DFT results

Within DFT-LDA, GeMgO₃ (R32, No. 155) is found to have an average volume per atom of 9.4 Å^3/atom. When GeMgO3 (C2/c) is measured, the volume is 10.88 Å³/atom (293 K, diffraction).
CoV (P4/mmm) was studied in HSE06 hybrid DFT, where its average volume per atom equals 11.2 Å^3/atom.
AcNa₂S₄Y (P2/m, No. 10) (at 6 gigapascals) was studied in r2SCAN meta-GGA, where its average volume per atom equals 22.4 Å^3/atom.
ordered InAs₀.₂Sb₀.₈ (I-4, No. 82) was studied in AM05, where its average volume per atom equals 33.6 Å^3/atom.
NW (P6₃mc, No. 186) was studied in OFR2, where its average volume per atom equals 10.1 Å^3/atom. In experiments on NW (P-6m2), the volume is 10.23 Å³/atom (diffraction).
Cu2Sb-type AlGeMn (P4/nmm, No. 129) (-1% [001] uniaxial strain) was studied in r²SCAN+rVV10, where its average volume per atom equals 14.6 Å^3/atom. When unstrained AlGeMn (P4/nmm) is measured, the volume is 15.15 Å³/atom (diffraction).
ClF₃Pt₂Se₂ (P1, No. 1) was studied in vdW-DF3-opt1, where its average volume per atom equals 17.7 Å^3/atom.
IrNiW₂ (Pmmm, No. 47) was studied in MACE-MPA-0 (machine-learned potential), where its average volume per atom equals 14.3 Å^3/atom.
Within PET-OMat-S (machine-learned potential), InAl4P5 (R3m) is found to have an average volume per atom of 21.9 Å^3/atom.
Within r²SCAN0, orthorhombic InLaO₃ (Pnma, No. 62) (-2.25% [100] uniaxial strain) is found to have an average volume per atom of 13.7 Å^3/atom. Measurements on unstrained InLaO3 (Pnma) find a volume of 13.97 Å³/atom (295 K, diffraction).
Within SevenNet-l3i5+D3(BJ) (machine-learned potential), GeS₂ (P2₁/c, No. 14) is found to have an average volume per atom of 23.2 Å^3/atom. Experiment gives GeS2 (I-42d) a volume of 22.88 Å³/atom (diffraction).
AsSeZn (P-3m1, No. 164) was studied in OFR2, where its average volume per atom equals 25.1 Å^3/atom.
CaSnAs2 (I-42d) was studied in DFT (PBEsol), where its average volume per atom equals 28.4 Å^3/atom.
Within SevenNet-0 (machine-learned potential), MgNTi₃ (Pm-3m, No. 221) is found to have an average volume per atom of 14.8 Å^3/atom.
Within r2SCAN meta-GGA, CuS₂Sc (P-42₁m, No. 113) is found to have an average volume per atom of 17.7 Å^3/atom. Experiment gives CuS2Sc (P3m1) a volume of 18.40 Å³/atom (diffraction).
Within HISS, CuFr₅O₂Te (P4/mmm, No. 123) is found to have an average volume per atom of 39.5 Å^3/atom.
ordered ScSe₀.₅Te₀.₅ (R-3m, No. 166) was studied in DFT (PBEsol), where its average volume per atom equals 22.0 Å^3/atom.
H₆Mg₂Sr (P4/mmm, No. 123) (at 8 gigapascals) was studied in MS2, where its average volume per atom equals 11.0 Å^3/atom.
LaZnGa (Imm2) was studied in PET-OMat-S (machine-learned potential), where its average volume per atom equals 22.8 Å^3/atom.
Within DFT (PBEsol), GeSiO4 (Cmmm) (+1% biaxial strain in the (001) plane) is found to have an average volume per atom of 8.7 Å^3/atom.
Within HSE06 hybrid DFT, Cu₄Ti₃ (I4/mmm, No. 139) ((001) biaxial strain, ε = +2%) is found to have an average volume per atom of 14.2 Å^3/atom. In the lab, unstrained Cu4Ti3 (I4/mmm) shows a volume of 13.86 Å³/atom (diffraction).
Within r2SCAN meta-GGA, CdNi (Pnma, No. 62) is found to have an average volume per atom of 14.8 Å^3/atom. Experimentally, CdNi (Fd-3m) has a volume of 15.39 Å³/atom (diffraction).
LaPtSi (I4₁md, No. 109) ((001) biaxial strain, ε = -1.5%) was studied in r²SCAN+SOC, where its average volume per atom equals 21.8 Å^3/atom.
Within PET-MAD-S 1.6 (machine-learned potential), SiGe5Sb8 (Cc) is found to have an average volume per atom of 31.2 Å^3/atom.
AsGa₃InN₃ (Cm, No. 8) was studied in DFT-LDA, where its average volume per atom equals 14.4 Å^3/atom.
Within DFT (PBEsol), Be₂N₃P (Cmc2₁, No. 36) (+0.75% [001] uniaxial strain) is found to have an average volume per atom of 7.8 Å^3/atom.
Within DFT (PBEsol), BaO₈PbW₂ (I-4m2, No. 119) is found to have an average volume per atom of 18.1 Å^3/atom.
Within WC, BCu₂GaSe₄ (I-4, No. 82) is found to have an average volume per atom of 19.1 Å^3/atom.
FeGaMg (I4mm, No. 107) was studied in DFT (PBEsol) (remark: not the ground state), where its average volume per atom equals 14.3 Å^3/atom.
Within r2SCAN meta-GGA, HfPtAg (I4mm) is found to have an average volume per atom of 17.7 Å^3/atom.
PtAu3 (C2/m) (+2.4% biaxial strain in the (001) plane) was studied in optB88-vdW, where its average volume per atom equals 17.6 Å^3/atom.
Within WC, CdInPdRu (F-43m, No. 216) is found to have an average volume per atom of 16.6 Å^3/atom.